Calculated properties

According to DFT (PBE), KNaAg2Se2 [Cm] has a computed bandgap of 0.47 eV.
According to DFT (PBEsol), the Neᵢ⁰ defect in lead metagermanate [C2/m] (30-atom supercell) has a maximum change in position of a host atom of 1.733 Å.
According to optB88-vdW, an ordered W₀.₅Mo₀.₅Si₂(100) slab [C2/m] (film 3.9 angstroms in thickness) has a density of electronic states g(E) within roughly 0.2 eV on either side of the Fermi level of 1.132 states/eV per atom.
At the PET-OMat-S (machine-learned potential) level, MnFeNi2 [P4mm] shows a frequency of the lowest Γ-point optical mode (negative values denote imaginary frequencies) of 138.1 cm-1.
According to DFT (PBEsol), Mg₆P₃BrCl₂ [R32] has a bulk modulus K of 49 GPa.
At the PET-OMat-S+D3(BJ) (machine-learned potential) level, In substituting for Pb in 4H-PbI2 [P63mc] (1 in 8) shows a substitution energy of 0.82 eV.
At the DFT (PBE) level, ordered Hf₀.₅Ti₀.₅O₂ [C2/m] shows a volume per atom of 13.1 A^3/atom.
Experimentally, V (bcc, Im-3m) has a mean surface energy of 2.5 J/m². At the r2SCAN meta-GGA level, a bcc vanadium(110) slab (film 8.4 angstroms in thickness) (remark: doubtful: it includes the strain energy of another functional's geometry) shows a surface energy σ of 2.62 J/m2.
In experiments on MgZn2O3 (alloy, P63mc), the band gap is 3.99 eV (film, optical transmission). According to HSEsol, a MgZn₂O₃(112̄0) slab [P3m1] (film 4.9 angstroms in thickness) has a computed bandgap of 3.44 eV.
According to RPBE, an ordered Ge₀.₅Si₀.₅O₂(110) slab [C222₁] (film 5.1 angstroms in thickness) has an electron affinity (EA) of 3.67 eV.
According to r2SCAN meta-GGA, a neutral O vacancy (next to 2 Ir and 1 W) in WTiIr2O8 [Immm] (24-atom cell, from the pure elements) has a formation energy of 4.25 eV.
According to SevenNet-0 (machine-learned potential), a TlYS₂(112̄0) slab [R3̄m] (film 4.0 angstroms in thickness) has a surface energy σ of 0.43 J/m2.
According to PBE+D3, the Ge_B defect in Al₅BN₆ [R3] (1/4 substitution) (remark: doubtful: it includes the strain energy of another functional's geometry) has a substitution energy of 3.15 eV.
According to DFT (PBEsol), CuAl₃ [Pm3̄m] has a unit-cell parameter a of 3.888 Å, a density of 4.083 g cm⁻³, an average nearest-neighbour interatomic distance of 2.749 Å and a shortest nearest-neighbor distance of 2.749 Å.
According to DFT-LDA, the (11-20) surface of PbSnSTe [R3m] (8.6 Å film) has an ionization potential of 4.76 eV.
According to r2SCAN meta-GGA, the (110) surface of chalcopyrite CuInSe2 [I-42d] (4.1 Å film) has a surface energy σ of 0.36 J/m2.
According to LAK, ordered KBa₁.₅Ca₁.₅ [R3m] has a density of electronic states g(E) within roughly 0.4 eV on either side of the Fermi level of 1.363 states/eV per atom.
At the PBE+D3(BJ) level, Al₂Ga₂MgZnO₈ [Imm2] (remark: doubtful: it includes the strain energy of another functional's geometry) shows a mixing enthalpy with respect to Imma AlGaZnO₄ and Imma AlGaMgO₄ of -1.290 meV/atom.
According to DFT (PBE), ordered Ba₀.₇₅Sr₀.₂₅Si₂ [R32] has a bulk modulus K of 54 GPa.
At the rev-vdW-DF2 level, MoW₃Se₂Te₆ [Pmm2] shows a density of 8.951 g cm⁻³, an average nearest-neighbour interatomic distance of 2.670 Å, a unit-cell parameter a of 3.480 Å, a cell length b of 13.91 Å, a unit-cell parameter c of 6.020 Å and a mean interatomic distance between molybdenum and its 6 nearest neighbouring atoms of 2.630 Å.
At the PBEsol+U level, the Mg_V⁰ defect in LiMgVO₄ [Cmcm] (28-atom supercell) (remark: doubtful) shows a net spin magnetisation per cell of 3 Bohr magnetons.
According to MACE-MPA-0 (machine-learned potential), the Si_Pd⁰ defect in Co₂PtPdSi₄ [Pm] (32-site supercell, all Δμ = 0 relative to the elemental phases) has a formation energy of 1.89 eV.
At the DFT (PBE) level, Sb₂AsPO₁₀ [C2] shows a density of 4.494 g cm⁻³, an average nearest-neighbour interatomic distance of 1.724 Å, a unit-cell parameter a of 6.860 Å, a cell length b of 8.472 Å, a unit-cell parameter c of 7.169 Å and a conventional unit cell angle β of 115.4 °.
At the DFT (PBE) level, a ThCr2Si2-type SrCo₂P₂(101) slab [I4/mmm] (film 3.5 angstroms in thickness) (remark: doubtful) shows a density of electronic states g(E) within roughly 0.2 eV on either side of the Fermi level of 0.647 states/eV per atom and a spin polarisation in the vicinity of the Fermi level of -53.49 %.
At the PET-MAD-S 1.6 (machine-learned potential) level, the V_Te⁰ defect (site 1 of 2) in Sn₂S₂SeTe [P1] (24-site supercell, all Δμ = 0 relative to the elemental phases) (remark: doubtful: it includes the strain energy of another functional's geometry) shows a formation energy of 0.84 eV.
According to PBE+D3(BJ), ordered W₀.₇₅Mo₀.₂₅Se₂ [P6̄m2] has a unit-cell parameter a of 3.280 Å and a unit-cell parameter c of 25.55 Å.
At the DFT (PBEsol) level, a (001) film of Zr2Ag (about 12 Å thick, with Ti for the outermost Zr) shows a workfunction of 3.99 eV.
At the DFT (PBEsol) level, a rock-salt lead sulfide(110) slab (film 12.5 angstroms in thickness) shows an average nearest-neighbour interatomic distance of 2.752 Å, a z_max − z_min of the slab's atomic positions of 10.46 Å and a shortest nearest-neighbor distance of 2.735 Å.
At the DFT (PBEsol) level, the V_O⁰ defect (next to 3 Al) in GaAlO₃ [Cm] (30-site supercell, all Δμ = 0 relative to the elemental phases) shows a formation energy of 6.50 eV.
According to DFT (PBEsol), the Oᵢ⁰ defect in AlB2-type titanium diboride (24-atom supercell) has a density of electronic states g(E) within roughly 0.4 eV on either side of the Fermi level of 0.182 states/eV per atom.
At the PET-OMat-S (machine-learned potential) level, a W₂MoSi₆(001) slab [C222] (film 13.3 angstroms in thickness) shows a surface energy σ of 1.65 J/m2.
At the DFT (PBEsol) level, an ordered Hf₀.₅Zr₀.₅(101̄0) slab [R3̄m] (film 4.5 angstroms in thickness) shows an average nearest-neighbour interatomic distance of 2.942 Å, a z_max − z_min of the slab's atomic positions of 2.731 Å and a shortest nearest-neighbor distance of 2.898 Å.